Simulation summary

compound & space group & case & theory & remark & result & measured \\
\hline
MgBa3O & Pm-3m, #221 & +2% biaxial strain in the (001) plane & SOGGA & - & lowest optical phonon at the zone centre (negative if imaginary) -46.90 cm⁻¹ & - \\
Zn3MgSe3Te & P3m1, #156 & - & PET-OMAD-S (machine-learned potential) & - & elastic constant C44 17.26 GPa; Poisson's ratio (Hill average) 0.325; longitudinal speed of sound in a polycrystal 4.092 km/s; transverse speed of sound in a polycrystal 2.084 km/s; elastic Debye temperature 238.7 K & - \\
V2Se5 & P21/m, #11 & - & DFT-LDA & doubtful: it includes the strain energy of another functional's geometry & energy of formation -0.35 eV/atom & - \\
AgIrCa2N & P4/mmm, #123 & - & DFT (PBEsol) & - & density of states within about 0.4 eV of the Fermi level 0.382 states/eV per atom; highest zone-centre vibration of the computed cell 929.7 cm⁻¹ & - \\
FeSr2BaO5 & Immm, #71 & - & PBEsol+SOC & - & density of states within about 0.4 eV of the Fermi level 0.348 states/eV per atom; largest orbital moment on one atom, in size 0.091 μB & - \\
In2ScLaO6 & R-3, #148 & +0.8% uniaxial strain along [11-20] & r2SCAN meta-GGA & - & lowest optical phonon at the zone centre (negative if imaginary) 104.2 cm⁻¹; mean electronic relative permittivity 3.885; long-wavelength refractive index (mean over directions) 1.971 & - \\
InHg2AgS4 & I-42m, #121 & - & r²SCAN+SOC & - & computed smallest direct gap 0.234 eV & - \\
1T-silicon ditelluride & P-3m1, #164 & +2.4% biaxial strain in the (0001) plane & HSE06 hybrid DFT & - & computed band gap 0.00 eV & - \\
Pb2ZnO3 & Immm & - & r²SCAN0 & - & computed band gap 2.49 eV & - \\
Sn2AgSc & P4/mmm, #123 & - & WC & doubtful & mean Fermi velocity 5.662 10⁵ m/s & - \\
Y4NS3 & Cmmm, #65 & - & MACE-MPA-0 (machine-learned potential) & - & volume 19.7 Å³/atom & - \\
In3BP4 & Pmm2, #25 & on the lattice of Ga3BP4 & DFT-LDA & - & density of states within about 0.2 eV of the Fermi level 0.057 states/eV per atom & - \\
MoSi2-type Au2Al & I4/mmm & -0.8% uniaxial strain along [110] & EAM (force field) & - & lowest optical phonon at the zone centre (negative if imaginary) 94.61 cm⁻¹ & - \\
SnO & Pmn21 & +2.25% shear strain between [100] and [010] & r²SCAN+rVV10 & - & mean distance to the nearest neighbour 2.117 Å; shortest distance from O to its first shell of neighbours 2.117 Å; longest distance from O to its first shell of neighbours 2.128 Å & - \\
Sn2Al3CuCa3 & P-62m, #189 & - & WC & - & volume 22.2 Å³/atom & - \\
anhydrous copper nitroprusside (CuFeC5N6O) & - & +1.2% biaxial strain in the (001) plane & r2SCAN meta-GGA & - & largest spin moment on one atom 0.740 μB; energy relative to the unstrained cell 2.957 meV/atom; mean in-plane stress, positive in tension 1.954 GPa & - \\
Ta3CN2 & Cm, #8 & - & SOGGA11 & - & volume 11.1 Å³/atom & - \\
dimagnesium silicate & P-3m1, #164 & - & DFT (PBEsol) & without LO-TO splitting & top optical phonon 957 cm-1 & Mg2SiO4 (Fd-3m): highest zone-centre phonon = 834 cm⁻¹ (Raman) \\
Y2Cu3Si & R-3m & - & r²SCAN+SOC & - & computed band gap 0.00 eV & - \\
ZrHf2S2Se4 & C2/m, #12 & -3% biaxial strain in the (001) plane & HSE06+D3(BJ) & - & lowest optical phonon at the zone centre (negative if imaginary) 60.23 cm⁻¹ & - \\
In2Ga3N3Bi2 & R3m, #160 & - & r²SCAN+SOC & - & energy of formation -0.09 eV/atom & - \\
nickel disulphide & Pa-3, #205 & on the lattice of AgS2 & DFT-LDA & - & density of states within about 0.4 eV of the Fermi level 0.874 states/eV per atom; largest spin moment on one atom 0.000 μB & unstrained NiS2 (phase not stated): ordered moment = 1.17 μB (for Ni, composite of 1.0 and 0.6 muB components, below weak-ferromagnetic transition, non-unique structure, neutron diffraction) \\
TaCr2 & Fd-3m & +2.25% biaxial strain in the (111) plane, other dimensions held & r2SCAN meta-GGA & - & computed band gap 0.00 eV & - \\
SiGe4C & P3m1 & - & HSE06 hybrid DFT & - & energy of formation 0.45 eV/atom & - \\
AlScN2 & C2/m, #12 & -1% uniaxial strain along [100] & LAK & - & computed band gap 1.46 eV & - \\
Ba2SrMn2O8 & R-3m & -0.75% biaxial strain in the (0001) plane & DFT (PBEsol) & - & net moment 0.31 μB/atom & - \\
AlCuTi & Imma, #74 & - & HISS & - & computed band gap 0.00 eV & - \\
Nb2TaSiC4 & P3m1, #156 & - & r²SCAN+rVV10 & - & volume 13.1 Å³/atom & - \\
Al3Co & Cmcm, #63 & - & rMS-RPBEl & - & volume 13.8 Å³/atom & - \\
Lu2OSeF2 & R-3m, #166 & - & HSE06 hybrid DFT & - & computed smallest direct gap 3.817 eV & - \\
MgCu2Sr2O2Se2 & I4/mmm, #139 & - & DFT (PBEsol) & - & elastic Debye temperature 350.7 K & - \\
HgLaSbO & P4/nmm, #129 & - & HSE06 hybrid DFT & - & volume 23.1 Å³/atom & - \\